Simulation summary

HfZrC2 (P4/mmm) by GGA-PBE → lattice constant a 3.309 Å, lattice constant c 4.676 Å, density 9.526 g/cm³, mean distance to the nearest neighbour 2.338 Å
SnPbSeTe (P4/mmm), +3% uniaxial strain along [001] by r²SCAN → lattice constant a 4.456 Å, lattice constant c 6.466 Å, density 6.886 g/cm³, mean distance to the nearest neighbour 3.151 Å, shortest distance from Te to its first shell of neighbours 3.151 Å, longest distance from Te to its first shell of neighbours 3.233 Å
Li2Gd2FeGa8 (I4/mmm) by PBE+U → lattice constant a 4.250 Å, lattice constant c 26.09 Å
RhPt (R-3m), under biaxial strain of +0.8% in the (0001) plane by GGA-PBEsol → lattice constant a 2.750 Å, lattice constant c 13.19 Å, density 17.18 g/cm³, mean distance to the nearest neighbour 2.712 Å, shortest distance from Rh to its first shell of neighbours 2.712 Å, longest distance from Rh to its first shell of neighbours 2.750 Å
HgZnS2 (Cm), uniaxial strain ∥ [010]: +3% by r²SCAN → lattice constant a 14.66 Å, lattice constant b 4.087 Å, lattice constant c 9.525 Å, density 5.992 g/cm³, mean distance to the nearest neighbour 2.412 Å, shortest distance from Hg to its first shell of neighbours 2.517 Å
BaZnCO3F2 (P63/m) by GGA-PBEsol → lattice constant a 4.837 Å, lattice constant c 9.773 Å, density 5.043 g/cm³, mean distance to the nearest neighbour 1.753 Å, shortest distance from Zn to its first shell of neighbours 2.013 Å, longest distance from Zn to its first shell of neighbours 2.015 Å [experiment: a = 4.852, c = 9.854 Å (diffraction)]
Cd2AsBr (R3m) by DFT-LDA → lattice constant a 4.394 Å, lattice constant c 20.92 Å, density 5.407 g/cm³, mean distance to the nearest neighbour 2.598 Å
WNiSi4 (R-3m), at p = 2.5 GPa by GGA-PBEsol → lattice constant a 3.693 Å, lattice constant c 21.57 Å, density 6.939 g/cm³, mean distance to the nearest neighbour 2.328 Å, mean distance from the W site to its 8 nearest neighbours 2.551 Å
ScBi2FeO6 (R3), +2.4% uniaxial strain along [0001] by GGA-PBEsol → lattice constant a 5.621 Å, lattice constant c 14.41 Å, density 7.768 g/cm³, mean distance to the nearest neighbour 2.056 Å, shortest distance from Bi to its first shell of neighbours 2.283 Å, longest distance from Bi to its first shell of neighbours 2.502 Å
CsFeS2 (Immm), under biaxial strain of -3% in the (001) plane by GGA-PBE → lattice constant a 5.167 Å, lattice constant b 7.003 Å, lattice constant c 12.79 Å, density 3.630 g/cm³, mean distance to the nearest neighbour 2.529 Å, shortest distance from Fe to its first shell of neighbours 2.193 Å [experiment: CsFeS2 (Immm): a = 5.42, b = 7.13, c = 11.92 Å (diffraction, on the paper's own axes); unstrained CsFeS2 (Immm): density 3.64 g/cm³ (X-ray density, X-ray diffraction)]
BiVS4 (P-6m2), uniaxial strain ∥ [1-100]: +1.2% by PBE+D3(BJ) → lattice constant a 3.443 Å, lattice constant c 11.78 Å, density 5.364 g/cm³, mean distance to the nearest neighbour 2.567 Å, shortest distance from S to its first shell of neighbours 2.421 Å, longest distance from S to its first shell of neighbours 2.717 Å
β-tridymite silicon dioxide (P6_3/mmc), under biaxial strain of -1.2% in the (0001) plane by GGA-PBEsol → lattice constant a 5.196 Å, lattice constant c 8.661 Å, density 1.971 g/cm³, mean distance to the nearest neighbour 1.601 Å, shortest distance from Si to its first shell of neighbours 1.600 Å, longest distance from Si to its first shell of neighbours 1.609 Å [experiment: unstrained SiO2 (high tridymite, P63/mmc): density 2.2 g/cm³ (given as specific gravity); unstrained SiO2 (high-tridymite, hexagonal, P63/mmc): a = 5.03, c = 8.22 Å]
TiMoN (I-4m2), +1% uniaxial strain along [001] by GGA-PBEsol → lattice constant a 4.194 Å, lattice constant c 8.031 Å, density 7.423 g/cm³, mean distance to the nearest neighbour 2.067 Å, shortest distance from Mo to its first shell of neighbours 2.061 Å, longest distance from Mo to its first shell of neighbours 2.097 Å
Ge2Ga2Se5 (P-3m1), at p = 6 GPa by rev-vdW-DF2 → lattice constant a 3.749 Å, lattice constant c 14.88 Å, density 6.230 g/cm³, mean distance to the nearest neighbour 2.601 Å, shortest distance from Ga to its first shell of neighbours 2.485 Å, longest distance from Ga to its first shell of neighbours 2.767 Å
CdZnSe2 (P3m1), uniaxial strain ∥ [0001]: +1% by GGA-PBEsol → lattice constant a 4.111 Å, lattice constant c 6.906 Å, density 5.515 g/cm³, mean distance to the nearest neighbour 2.497 Å, shortest distance from Se to its first shell of neighbours 2.446 Å, longest distance from Se to its first shell of neighbours 2.634 Å
15R-SiC (R3m), +0.5% biaxial strain in the (0001) plane by r²SCAN → lattice constant a 3.094 Å, lattice constant c 37.74 Å, density 3.193 g/cm³, mean distance to the nearest neighbour 1.890 Å, shortest distance from C to its first shell of neighbours 1.889 Å, longest distance from C to its first shell of neighbours 1.895 Å [experiment: unstrained SiC (15-layer polytype, R3m): a = 3.08, c = 37.7 Å; unstrained SiC (15R, R3m): density 3.21 g/cm³]
LiYAgP2 (Pmmm) by GGA-PBEsol → lattice constant a 3.848 Å, lattice constant b 3.913 Å, lattice constant c 5.545 Å, density 5.283 g/cm³, mean distance to the nearest neighbour 2.499 Å
Sc2AlGaN4 (P4/mmm) by GGA-PBE → lattice constant a 3.091 Å, lattice constant c 8.805 Å, density 4.790 g/cm³, mean distance to the nearest neighbour 2.151 Å
Ba2Ca2GdGe9 (R3m) by PBE+U → lattice constant a 5.708 Å, lattice constant c 36.22 Å
D03-ordered triiron aluminide, at p = 5 GPa by GGA-PBEsol → lattice constant a 5.638 Å, density 7.209 g/cm³, mean distance to the nearest neighbour 2.441 Å [experiment: Fe3Al (D0_3, Fm-3m) at ambient pressure: a = 5.791 Å; Fe3Al (Fm-3m) at ambient pressure: density 6.72 g/cm³]
MnRuAs (P-62m), under biaxial strain of -3% in the (0001) plane by GGA-PBEsol → lattice constant a 6.249 Å, lattice constant c 3.698 Å, density 9.200 g/cm³, mean distance to the nearest neighbour 2.444 Å, shortest distance from Ru to its first shell of neighbours 2.362 Å, longest distance from Ru to its first shell of neighbours 2.445 Å [experiment: unstrained MnRuAs (P-62m): a = 6.518, c = 3.619 Å]
Nb2CuAl (Pmmm) by r²SCAN → lattice constant a 2.830 Å, lattice constant b 4.017 Å, lattice constant c 5.538 Å, density 7.287 g/cm³, mean distance to the nearest neighbour 2.747 Å, shortest distance from Al to its first shell of neighbours 2.769 Å
vacancy-ordered double perovskite Cs2TeCl6 (Fm-3m), at 1 GPa by GGA-PBEsol → lattice constant a 10.19 Å, density 3.800 g/cm³, mean distance to the nearest neighbour 2.776 Å, shortest distance from Cl to its first shell of neighbours 2.539 Å, longest distance from Cl to its first shell of neighbours 2.539 Å, change in volume -6.901 % [experiment: Cs2TeCl6 (J1_1 (K2PtCl6 type), Fm-3m) at ambient pressure: a = 10.45 Å; Cs2TeCl6 (cubic, Fm-3m) at ambient pressure: density 3.51 g/cm³]
TaMoGeSi3 (Amm2), under biaxial strain of +0.75% in the (001) plane by GGA-PBEsol → lattice constant a 4.637 Å, lattice constant b 4.641 Å, lattice constant c 8.028 Å, density 8.338 g/cm³, mean distance to the nearest neighbour 2.654 Å, shortest distance from Mo to its first shell of neighbours 2.664 Å
AgAlSSe (Cc), under biaxial strain of +0.75% in the (010) plane by GGA-PBE → lattice constant a 8.379 Å, lattice constant b 8.272 Å, lattice constant c 6.802 Å, density 4.336 g/cm³, mean distance to the nearest neighbour 2.391 Å, shortest distance from Ag to its first shell of neighbours 2.564 Å
alpha-Ta2C (P-3m1) by GGA-PBE → lattice constant a 3.124 Å, lattice constant c 4.963 Å, density 14.80 g/cm³, mean distance to the nearest neighbour 2.197 Å [experiment: a = 3.091 Å (α, hexagonal), density 15.1 g/cm³ (298 K)]
PbTiO2S (Amm2), at p = 12 GPa by GGA-PBE → lattice constant a 4.725 Å, lattice constant b 5.533 Å, lattice constant c 5.564 Å, density 7.287 g/cm³, mean distance to the nearest neighbour 2.104 Å, shortest distance from Ti to its first shell of neighbours 1.806 Å
ScGaN2 (R-3m), under biaxial strain of -1% in the (0001) plane by GGA-PBEsol → lattice constant a 3.074 Å, lattice constant c 14.82 Å, density 5.859 g/cm³, mean distance to the nearest neighbour 2.149 Å, shortest distance from Sc to its first shell of neighbours 2.190 Å, longest distance from Sc to its first shell of neighbours 2.190 Å
CuTaS3 (Pnma) by GGA-PBEsol → lattice constant a 9.390 Å, lattice constant b 3.474 Å, lattice constant c 11.70 Å, density 5.931 g/cm³, mean distance to the nearest neighbour 2.271 Å, shortest distance from Ta to its first shell of neighbours 2.299 Å [experiment: a = 9.49, b = 3.53, c = 11.82 Å (diffraction, on the paper's own axes)]
Co11Pd3 (P3m1), under biaxial strain of -1.2% in the (0001) plane by GGA-PBEsol → lattice constant a 2.526 Å, lattice constant c 28.67 Å, density 10.14 g/cm³, mean distance to the nearest neighbour 2.434 Å, shortest distance from Co to its first shell of neighbours 2.391 Å, longest distance from Co to its first shell of neighbours 2.643 Å
LiBaP (P-62m), under biaxial strain of +0.8% in the (0001) plane by GGA-PBEsol → lattice constant a 7.613 Å, lattice constant c 4.495 Å, density 3.869 g/cm³, mean distance to the nearest neighbour 2.999 Å, shortest distance from Li to its first shell of neighbours 2.867 Å, longest distance from Li to its first shell of neighbours 3.561 Å
zirconium(IV) sulfide (P4_2/nmc) by r²SCAN → lattice constant a 4.409 Å, lattice constant c 6.417 Å, density 4.136 g/cm³, mean distance to the nearest neighbour 2.544 Å, shortest distance from Zr to another atom 2.544 Å [experiment: ZrS2 (P-3m1): density 3.78 g/cm³]